DFT results

MACE-MPA-0 (machine-learned potential) run on Bi2FeAlO6 (space group R3) finished: Voigt–Reuss–Hill shear modulus = 48.40 GPa, Young's modulus E in the Hill approximation = 125.8 GPa, second-order elastic constant C11 = 220.6 GPa, second-order elastic constant C12 = 106.3 GPa, second-order elastic constant C13 = 38.18 GPa, second-order elastic constant C33 = 164.8 GPa
SevenNet-l3i5 (machine-learned potential) run on IrCo2NiAl4 (space group Pmm2) finished: Voigt–Reuss–Hill shear modulus = 65.32 GPa, Young's modulus E in the Hill approximation = 176.2 GPa, ν (Hill average) = 0.349, polycrystalline longitudinal sound velocity = 5.932 km s⁻¹, polycrystalline transverse sound velocity = 2.859 km s⁻¹, θ_D from elastic constants = 413.6 K
GGA-PBEsol run on K3P (space group P63/mmc) finished: Voigt–Reuss–Hill shear modulus = 7.03 GPa, Young's modulus E in the Hill approximation = 18.30 GPa, second-order elastic constant C11 = 26.52 GPa, second-order elastic constant C12 = 14.73 GPa, second-order elastic constant C13 = 5.26 GPa
SevenNet-0 (machine-learned potential) run on Ga2O3 (gallium oxide) (space group R-3) finished: Voigt–Reuss–Hill shear modulus = 70.62 GPa, Young's modulus E in the Hill approximation = 184.4 GPa, second-order elastic constant C11 = 322.6 GPa, second-order elastic constant C12 = 148.5 GPa, second-order elastic constant C13 = 75.27 GPa, second-order elastic constant C33 = 225.6 GPa [experiment: Ga2O3 (β, C2/m): shear modulus = 88 GPa (single crystal), Young's modulus = 228 GPa (single crystal)]
MEAM (force field) run on Mg (space group Im-3m) finished: Voigt–Reuss–Hill shear modulus = 18.68 GPa, Young's modulus E in the Hill approximation = 48.06 GPa, E − E(R-3m) = 25.75 meV per atom, ν (Hill average) = 0.286 [experiment: Mg (P63/mmc): shear modulus = 16.2 GPa, Poisson's ratio = 0.29 (polycrystal, 295 K); Mg (hcp, P63/mmc): Young's modulus = 44.8 GPa]
MACE-MPA-0 (machine-learned potential) run on TmFe2In (space group Fm-3m) finished: Voigt–Reuss–Hill shear modulus = 26.23 GPa, Young's modulus E in the Hill approximation = 70.77 GPa, second-order elastic constant C11 = 104.9 GPa, second-order elastic constant C12 = 64.76 GPa, second-order elastic constant C44 = 31.36 GPa, ν (Hill average) = 0.349
SevenNet-0 (machine-learned potential) run on CdZn3S4 (space group P-43m) finished: Voigt–Reuss–Hill shear modulus = 26.10 GPa, Young's modulus E in the Hill approximation = 69.24 GPa, second-order elastic constant C11 = 88.22 GPa, second-order elastic constant C12 = 55.48 GPa, second-order elastic constant C44 = 35.69 GPa
BLYP run on ordered Cd0.5Zn0.5O (space group P3m1) finished: Voigt–Reuss–Hill shear modulus = 29.25 GPa, Young's modulus E in the Hill approximation = 79.63 GPa, second-order elastic constant C11 = 129.5 GPa, second-order elastic constant C12 = 72.06 GPa, second-order elastic constant C13 = 72.88 GPa, second-order elastic constant C33 = 173.3 GPa
GGA-PBEsol run on zincblende zirconium carbide finished: Voigt–Reuss–Hill shear modulus = 34.93 GPa, Young's modulus E in the Hill approximation = 97.41 GPa, second-order elastic constant C11 = 180.1 GPa, second-order elastic constant C12 = 140.6 GPa, second-order elastic constant C44 = 51.10 GPa [experiment: ZrC (Fm-3m): shear modulus = 168 GPa (average shear modulus), Young's modulus = 402 GPa (before irradiation)]
SevenNet-l3i5 (machine-learned potential) run on TlCuAl2O4 (space group P-6m2) finished: Voigt–Reuss–Hill shear modulus = 57.62 GPa, Young's modulus E in the Hill approximation = 152.5 GPa, second-order elastic constant C11 = 259.3 GPa, second-order elastic constant C12 = 96.05 GPa, second-order elastic constant C13 = 38.29 GPa, second-order elastic constant C33 = 442.9 GPa
r²SCAN run on MgZn2O3 (space group P63mc), in the unit cell of CdZn2O3 finished: Voigt–Reuss–Hill shear modulus = 50.89 GPa, Young's modulus E in the Hill approximation = 127.4 GPa, second-order elastic constant C11 = 162.7 GPa, second-order elastic constant C12 = 59.71 GPa, second-order elastic constant C13 = 39.88 GPa
PET-OMat-S (machine-learned potential) run on PtIrSi (space group F-43m) finished: Voigt–Reuss–Hill shear modulus = 84.64 GPa, Young's modulus E in the Hill approximation = 225.5 GPa, second-order elastic constant C11 = 453.8 GPa, second-order elastic constant C12 = 109.1 GPa, second-order elastic constant C44 = 50.28 GPa, ν (Hill average) = 0.332